1. Ca$_4$O$_6$Pt [R$\bar{3}$c]: HSE06 bulk modulus K at the HSE06 level 118 GPa, G$_{HSE06}$ 55 GPa, elastic modulus E at the HSE06 level 142 GPa
2. B$_3$InO$_6$ [C2]: HSE06 bulk modulus K at the HSE06 level 101 GPa, G$_{HSE06}$ 24 GPa, elastic modulus E at the HSE06 level 67 GPa
3. barium orthovanadate [R$\bar{3}$m]: HSE06 bulk modulus K at the HSE06 level 74 GPa, G$_{HSE06}$ 32 GPa, elastic modulus E at the HSE06 level 84 GPa
4. pyrochlore neodymium stannate: HSE06 bulk modulus K at the HSE06 level 182 GPa, G$_{HSE06}$ 96 GPa, elastic modulus E at the HSE06 level 245 GPa [measured: bulk modulus 199 GPa (polycrystal, ultrasonic resonance)]
5. Sc3GaO6 [R-3]: HSE06 bulk modulus K at the HSE06 level 190 GPa, G$_{HSE06}$ 88 GPa, elastic modulus E at the HSE06 level 229 GPa
6. calcium tungsten oxide [I4$_1$/a]: HSE06 bulk modulus K at the HSE06 level 78 GPa, G$_{HSE06}$ 36 GPa, elastic modulus E at the HSE06 level 93 GPa [measured: bulk modulus 78 GPa, shear modulus 37.4 GPa (scheelite, single crystal, 298 K, isotropic average), Young's modulus 96 GPa]
7. BaSiN2 [Cmce]: HSE06 bulk modulus K at the HSE06 level 101 GPa, G$_{HSE06}$ 39 GPa, elastic modulus E at the HSE06 level 104 GPa